DFT results

| formula | symmetry | system | method | remark | result | expt. |
|---|---|---|---|---|---|---|
| VFeO3 | R3, No. 146 | - | PBE | - | net magnetic moment μ 0.00 Bohr magnetons per atom | VFeO3 (phase not stated): saturation moment per atom = 0.03 μB (4.2 K, at 11 kG, weak net moment, vibrating coil magnetometer) |
| CoNi2Si6 | P-3m1 | - | PBE | - | average volume per atom 13.1 A^3/atom | - |
| beta-TeO3 | - | applied [0001]–[11-20] shear of +3.38% | PBE | without LO-TO splitting | maximum zone-center phonon frequency (no LO-TO splitting) 654 cm^-1 | - |
| Pb2ZrTiO6 | P4mm, No. 99 | -3% equibiaxial strain in (001) | SevenNet-l3i5+D3(BJ) (machine-learned potential) | - | strain energy per atom 10.17 meV/atom; mean biaxial stress (tension positive) -3.510 GPa | - |
| LiLaVO4 | P4/nmm | - | PBE+U | - | max. atomic spin moment ms 0.990 μ_B | - |
| MgZnO2 | R3m | - | PBE | - | average volume per atom 12.2 A^3/atom | - |
| Y3Ga8 | Immm | on the lattice of Ca3Ga8 | r2SCAN | - | mean NN distance 2.690 Å; average distance from the Y site to its first coordination shell 3.301 Å | - |
| InGa4P5 | R3m, No. 160 | - | LDA | doubtful | effective mass of electrons 0.19 m_0 | - |
| Ba2ScTaO6 | P4/mmm, No. 123 | - | r2SCAN0 | - | computed Eg (direct) 3.529 eV | Ba2ScTaO6 (Fm-3m): band gap = 4.66 eV (powder, diffuse reflectance) |
| CaF2 | Fm-3m, No. 225 | - | HSE06@PBE | - | computed Eg (direct) 10.15 eV | smallest direct gap = 11.7 eV (fluorite, single crystal, Γ15-Γ1 interband transition, above exciton peak, reflection spectra) |
| Ruddlesden-Popper Ba2PbO4 | I4/mmm, No. 139 | applied [001]–[110] shear of +1.8% | PBE | - | lowest zone-centre optic mode frequency (negative when imaginary) 59.44 cm^-1; average ε∞ 5.188; directionally averaged long-wavelength refractive index 2.278 | - |
| Sc2Se2Te | - | nanosheet | r2SCAN | doubtful | electron affinity (EA) 4.87 eV | - |
| Zr2Ni | I4/mcm, No. 140 | -2.4% equibiaxial strain in (001) | PET-OMat-S (machine-learned potential) | - | strain energy per atom 10.95 meV/atom; mean biaxial stress (tension positive) -3.723 GPa | - |
| RuPtCo4Si6 | I-42m | - | r2SCAN | - | electronic DOS in a window of about ±0.4 eV centered on the Fermi energy 0.613 states/eV per atom | - |
| MoZn3 | Pm-3m, No. 221 | - | rev-vdW-DF2 | - | electronic DOS in a window of about ±0.2 eV centered on the Fermi energy 0.252 states/eV per atom; G_Hill 77.94 GPa; E_Hill 197.9 GPa; C11 218.5 GPa; C12 105.6 GPa; C44 96.78 GPa | - |
| rocksalt InN | Fm-3m, No. 225 | +0.8% equibiaxial strain in (001) | RPBE | - | computed energy band gap 0.00 eV | unstrained InN (P63mc): band gap = 0.7 eV (photoluminescence) |
| Ca3HfZr2O9 | Cmmm | - | PBE | - | ΔHf -3.21 eV atom⁻¹ | - |
| TaNbN2 | P-6m2, No. 187 | +1.5% equibiaxial strain in (0001) | PBEsol | - | computed energy band gap 0.00 eV | - |
| CaZn2Ga2 | P4/nmm, No. 129 | - | PW91 | - | average volume per atom 19.5 A^3/atom | - |
| CuGaBr4 | - | nanosheet, +4% equibiaxial in-plane strain | optB88-vdW | - | electron affinity (EA) 5.34 eV | - |
| SiGeO4 | I-4m2, No. 119 | - | PBE | - | G_Hill 109.9 GPa; E_Hill 278.8 GPa; C11 373.3 GPa; C12 103.3 GPa; C13 138.9 GPa | - |
| Cs2Na2OBr2 | I4/mmm, No. 139 | - | PBE+D3(BJ) | - | crystallographic density Dx 3.204 g/cm3; mean NN distance 2.560 Å; unit-cell edge length a 5.957 Å; unit cell dimension c 14.24 Å; Cs-site bond length averaged over the 2 nearest neighbours 2.978 Å | - |
| L10 PdFe | P4/mmm | - | CHGNet 0.3.0 (machine-learned potential) | doubtful: it relaxed to a cell whose proportions differ from the given one's by over 8% | average volume per atom 13.9 A^3/atom | - |
| Nb2TiWO8 | Cm, No. 8 | under uniaxial strain of -0.75% in the [001] direction | r2SCAN | - | electronic DOS in a window of about ±0.4 eV centered on the Fermi energy 0.310 states/eV per atom; strain energy per atom 0.439 meV/atom; σ_uniaxial (tensile > 0) -1.563 GPa | - |
| RbCuTiN2 | P-4m2 | +3% uniaxial strain along [100] | PBE | - | computed Eg (direct) 0.930 eV | - |
| SnNb2S6 | P-3m1 | - | r2SCAN+rVV10 | - | ΔHf -1.01 eV atom⁻¹ | - |
| CuGaSiO4 | I212121 | at 3 GPa | r2SCAN | - | average volume per atom 11.1 A^3/atom | - |
| Ni3Cu3Sn2 | Pm, No. 6 | - | PET-OMat-S (machine-learned potential) | without LO-TO splitting | maximum zone-center phonon frequency (no LO-TO splitting) 233 cm^-1 | - |
| PbGe2SnTe5 | P3m1, No. 156 | +3% equibiaxial strain in (0001) | rev-vdW-DF2 | - | electronic DOS in a window of about ±0.2 eV centered on the Fermi energy 0.501 states/eV per atom; strain energy per atom 8.087 meV/atom; mean biaxial stress (tension positive) 1.333 GPa | - |
| Hg6Si2O7 | C2/m | +1% biaxial strain in the (010) plane | HSE06@PBE | - | computed Eg (direct) 2.426 eV | - |
| IrCu3N | Pm-3m, No. 221 | - | PBEsol | - | unit-cell edge length a 3.813 Å; crystallographic density Dx 11.89 g/cm3; mean NN distance 2.064 Å | - |
| In3Cu5O4 | C2/m, No. 12 | 10 GPa | PBE | - | electronic DOS in a window of about ±0.4 eV centered on the Fermi energy 0.218 states/eV per atom | - |